Q: What does PBEsol, with the gap widened to HSE06's give for rhombohedral TlHoTe2 [#166] (remark: 4f levels left out)?
A: The electronic part of the relative permittivity after widening the bandgap to that of HSE06 is 9.2 and the static relative permittivity ε_r with the bandgap opened to match HSE06 is 23.5.

Task: estimate the Boltzmann equation in r2SCAN, with Rh's mass set to 24.3 result for spinel zinc rhodate (temperature: 300, mass of: Rh, mass: 24.3).
Answer: wave-like tunneling fraction of the lattice thermal conductivity at 300 K from the Boltzmann transport equation in r2SCAN with the mass of one element altered 1.00 %, r2SCAN BTE 4ph share of heat-carrying phonon scattering at T = 300 K with mass substitution on one element 4.0 %, phonon mean free path at 50% cumulative lattice thermal conductivity at 300 K (BTE, r2SCAN, one element's mass changed) 252.5 nm, r2SCAN phonon thermal conductivity in the a direction at 300 K from Boltzmann transport theory with one element's mass artificially altered 34.34 W/(m·K), κ_L along b at 300 K (r2SCAN, phonon BTE, modified mass for one element) 34.34 W/(m·K) and r²SCAN Boltzmann transport lattice thermal conductivity κ_lat along c at 300 K with an artificial mass for one element 34.34 W/(m·K)

Q: What does DFT (r2SCAN) give for a (20-21)-oriented hexagonal Cu6AlSi surface [#187]?
A: The surface energy γ is 1.48 J/m².

Task: estimate the Boltzmann equation in the hybrid HSE06 result for orthorhombic MgTeO4 [#65] (temperature: 300).
Answer: κ_l,avg (HSE06, T = 300 K) 28.1 W/(m·K), κ_L along the lowest-κ direction at 300 K (HSE06, BTE) 10.35 W/(m·K), anisotropy factor κ_lat(max)/κ_lat(min) at T = 300 K from the BTE with the HSE06 hybrid functional 4.37, average phonon broadening relative to mode frequency at 300 K from the BTE with the HSE06 hybrid functional 1.20 % and coherence (tunnelling) conductivity normalised to total κ_L at 300 K (HSE06 + BTE) 0.90 %

Task: estimate the r2SCAN's bands fitted to HSE06's (with spin-orbit coupling) result for In6MoO12 [R-3] (temperature: 900, bands: hse06, carriers: electrons, doping: 19).
Answer: bandgap of the input band structure (HSE06 with SOC) 3.74 eV

Q: What does hybrid DFT (HSE06) give for triclinic LiGaGe2Si5As2 [#1]?
A: The calculated VBM–CBM gap is 1.24 eV.

Task: estimate the DD-r2SCANH result for tetragonal AlBP2 [#122].
Answer: calculated VBM–CBM gap 1.66 eV

Q: What does r2SCAN+U give for monoclinic Y4Cr2NbSbO14 [#5]?
A: The V/N is 12.0 A^3/atom.

Q: What does DFT (r2SCAN) give for monoclinic Sr2InIrO6 [#12]?
A: The bulk modulus B is 158 GPa.

Q: What does HSE06 with spin-orbit coupling where it matters, at 300 K give for trigonal ScAlCO [#164]?
A: The n-type DOS effective mass m_d* at the HSE06 level is 1.72 m₀.

Q: What does DFT (r2SCAN) give for ScHf2ZrN4 [P4/mmm]?
A: The magnetization M is 0.00 μ_B/atom.

Task: estimate the r2SCAN+rVV10 result for the (10-14) surface of CsRbCd2Br6 [R32].
Answer: surface energy γ 0.31 J/m²

Q: What does G₀W₀@r2SCAN give for rhombohedral Mg2Hf2(CN2)3N2 [#166]?
A: The onset energy of fast electron-initiated impact ionization (G0W0) is 8 eV, the calculated G0W0 band gap used for the impact ionization rates is 3.93 eV, the onset energy of fast impact ionization for holes (G0W0) is 13.3 eV and the G0W0 quasiparticle lifetime of electrons 15 eV above the conduction band minimum is 0.90 fs.

Task: estimate the DFT (r2SCAN) result for hexagonal WRe6Ru [#187].
Answer: calculated VBM–CBM gap 0.00 eV

Task: estimate the hybrid DFT (HSE06) result for MgB4 [Pnma].
Answer: calculated VBM–CBM gap 0.69 eV

Task: estimate the DFT (r2SCAN) result for trigonal SrFe4O7 [#149].
Answer: magnetization M 0.00 μ_B/atom

Q: What does r2SCAN+D4 give for monoclinic gold monoselenide [#14]?
A: The V/N is 22.6 A^3/atom.
When AuSe (C2/m) is measured, the volume is 23.02 Å³/atom (diffraction).

Task: estimate the HSEsol result for rhombohedral lithium metavanadate [#161].
Answer: calculated lowest direct bandgap 4.21 eV, crystallographic density D_x 3.84 g/cm3 and E_hull (compound itself excluded from the hull) 35 meV per atom
Experiment gives LiVO3 (C2/c) a band gap of 3.1 eV (powder, 295 K, diffuse reflectance) and a density of 3.005 g/cm³ (single crystal, Archimedes).

Task: estimate the DFT (r2SCAN) result for orthorhombic YMo2Si [#63].
Answer: bulk modulus B 119 GPa

Q: What does r2SCAN+rVV10 give for monoclinic barium diazenide [#15]?
A: The largest site-resolved magnetic moment is 0.21 μ_B, the spontaneous magnetization is 0.00 T, the magnitude of the spin polarization at the Fermi level is 0.00 % and the lowest energy among non-FM spin configurations, referenced to FM is -23.7 meV per magnetic atom.

Task: estimate the DFT (PBEsol) result for cubic PaRe2Ge [#225].
Answer: bulk modulus B 219 GPa

Task: estimate the DFT (r2SCAN) result for monoclinic YSc5N6 [#12].
Answer: magnetization M 0.00 μ_B/atom

Task: estimate the DFT (r2SCAN) result for a (110)-oriented cubic CaCu3O4 surface [#223].
Answer: surface energy γ 1.34 J/m²

Q: What does DFT (r2SCAN) give for the (310) surface of Mg4P6N12Te [I-43m] (remark: may be polar)?
A: The surface energy γ is 2.08 J/m².